Experiment gives Pb4GeSe5 (alloy, Fm-3m) a band gap of 0.35 eV (300 K).
Q: What does GLLB-SC give for Pb4GeSe5 [I4]?
A: The calculated bandgap energy is 1.21 eV.

Task: estimate the PBEsol result for the (010) surface of KBr2 [C2/m] (7.4 Å film).
Answer: calculated bandgap energy 2.13 eV

Q: What does r2SCAN give for ordered InAs0.2Sb0.8(0 1 0) [Imm2] (11.4 Å thin film)?
A: The calculated lowest direct bandgap is 0.754 eV.

Task: estimate the r2SCAN result for silver sulfide(0 0 1) [P2_12_12_1] (10.6 Å thin film).
Answer: surface energy γ 0.45 J m-2

Task: estimate the LDA result for an isolated sheet of TeSe2 [C2/m] (1 ML).
Answer: electron affinity (EA) 4.17 eV

Task: estimate the PET-OMat-S+D3(BJ) (machine-learned potential) result for a neutral Ga-on-Se antisite (GaSe) (site 1 of 3) in Ga3InSe3S [R3m] (32-site supercell, all Δμ = 0 relative to the elemental phases).
Answer: formation enthalpy 2.89 eV

Q: What does HSEsol give for barium carbide(0 1 0) [C2/c] (9.4 Å thin film)?
A: The electron affinity (EA) is 1.72 eV.

Task: estimate the HSE06 result for neutral interstitial O (O(i)) in rubidium hexatitanate [C2/m] (42-site supercell, all Δμ = 0 relative to the elemental phases).
Answer: formation enthalpy 1.18 eV

Q: What does PBEsol+D3 give for InGa3Se2S2 [Cm]?
A: The calculated bandgap energy is 0.87 eV.

Q: What does PBEsol give for the neutral B vacancy (VB) in magnesium boron nitride [P4/mmm] (56-site supercell, all Δμ = 0 relative to the elemental phases)?
A: The formation enthalpy is 5.07 eV.

Task: estimate the r2SCAN result for a slab model of the (100) surface of In3Au (thickness t ≈ 10 Å).
Answer: electronic DOS in a window of about ±0.2 eV centered on the Fermi energy 0.451 states/eV per atom

Task: estimate the r2SCAN result for RuCo4NiCu2 [Immm].
Answer: atomic volume 11.5 A^3/atom

Q: What does r2SCAN give for Ni2CoMo(0 0 1) [Cmcm] (4.1 Å thin film)?
A: The work function φ is 5.17 eV.

Task: estimate the HISS result for a neutral K vacancy (site 2 of 2) in K2Mn3S4 [P2/c] (36-atom cell) (remark: not the ground state).
Answer: calculated largest eigenvalue gap in the neighborhood of the Fermi level 2.810 eV, total spin magnetic moment of the cell 59 μ_B and highest spin moment of any atom 4.489 μ_B

Task: estimate the PBEsol result for Al7NiTi4(0 0 1) [Immm] (6.0 Å thin film).
Answer: work function φ 4.38 eV

Task: estimate the SG4 result for ZnCd2S2Te [Imm2] (remark: doubtful).
Answer: directional harmonic mean hole mass ⟨1/mh*⟩⁻¹ 0.198 m0

Task: estimate the SevenNet-l3i5 (machine-learned potential) result for TaNiAl2 [P4/mmm].
Answer: G_VRH 35.15 GPa, E_VRH 97.23 GPa, single-crystal elastic constant C11 178.4 GPa, single-crystal elastic constant C12 139.9 GPa, single-crystal elastic constant C13 121.7 GPa and single-crystal elastic constant C33 144.9 GPa

Q: What does HSE06 give for a neutral Ir vacancy in IrRh [R-3m] (32-atom cell, Rh-rich) (remark: doubtful: it includes the strain energy of another functional's geometry)?
A: The formation enthalpy is 2.04 eV.

Q: What does PBEsol give for Nb3TiC3(11-20) [R3m] (4.6 Å thin film)?
A: The calculated bandgap energy is 0.00 eV.

Q: What does HSE06 give for GaHf2C(11-20) [R-3m] (6.5 Å thin film)?
A: The calculated bandgap energy is 0.00 eV.

Task: estimate the PBEsol+D3(BJ) result for In5SbTe9 [P31m] (remark: doubtful: it includes the strain energy of another functional's geometry).
Answer: ΔE_mix vs. P-3m1 Sb2Te3 and P-3m1 In2Te3 -4.947 meV atom⁻¹

Q: What does HSE06 give for In substituting for Ge in Sc2CoAl4Ge2 [I4/mmm] (1 in 8)?
A: The electronic DOS in a window of about ±0.4 eV centered on the Fermi energy is 0.236 states/eV per atom.

Q: What does r2SCAN-L give for Ga2Hf [Cmmm]?
A: The electronic DOS in a window of about ±0.2 eV centered on the Fermi energy is 0.304 states/eV per atom.

Q: What does HISS give for a slab model of the (001) surface of Sn6Fe4Y (ca. 9 Å thick, in the ordered crystal's own setting, outermost Sn sites occupied by Pb)?
A: The net magnetization is 0.89 μB/atom.

Task: estimate the r2SCAN result for Sc2Ge(0 0 1) [P4/nmm] (22.3 Å thin film).
Answer: electronic DOS in a window of about ±0.2 eV centered on the Fermi energy 0.554 states/eV per atom

Task: estimate the r2SCAN result for a Bi dopant on a Si site (BiSi) in La4SiAs2Se [P2/m] (1 out of 4).
Answer: substitutional energy -1.17 eV

Q: What does r2SCAN give for Ni3RhRu4 [Imm2]?
A: The atomic volume is 12.5 A^3/atom.

Task: estimate the SOGGA result for a Sn dopant on a Ti site (SnTi) (site 3 of 4) in Ti4HfC2N3 [R3m] (1 out of 16).
Answer: electronic DOS in a window of about ±0.4 eV centered on the Fermi energy 0.333 states/eV per atom

Q: What does HSE06 give for a neutral interstitial F atom (F(i)) in ordered InAs0.75Sb0.25 [Pmm2] (32-site supercell)?
A: The calculated energy of the lowest unoccupied state relative to the highest occupied state is 0.000 eV.

Q: What does r2SCAN give for wurtzite magnesium sulfide(11-20) [P6_3mc] (6.0 Å thin film)?
A: The ionisation energy is 6.40 eV.

Task: estimate the rVV10 result for In2Cs2As2O(0 1 0) [C2/m] (10.8 Å thin film).
Answer: electron affinity (EA) 3.19 eV

Q: What does HSE06 give for a Sn dopant on a Si site (SnSi) in Fe10ZrSi2 [C2/m] (1 out of 4)?
A: The electronic DOS in a window of about ±0.4 eV centered on the Fermi energy is 0.369 states/eV per atom, the spin polarization near the Fermi level is -21.88 %, the total spin magnetic moment of the cell is 51.23 μ_B and the highest spin moment of any atom is 3.070 μ_B.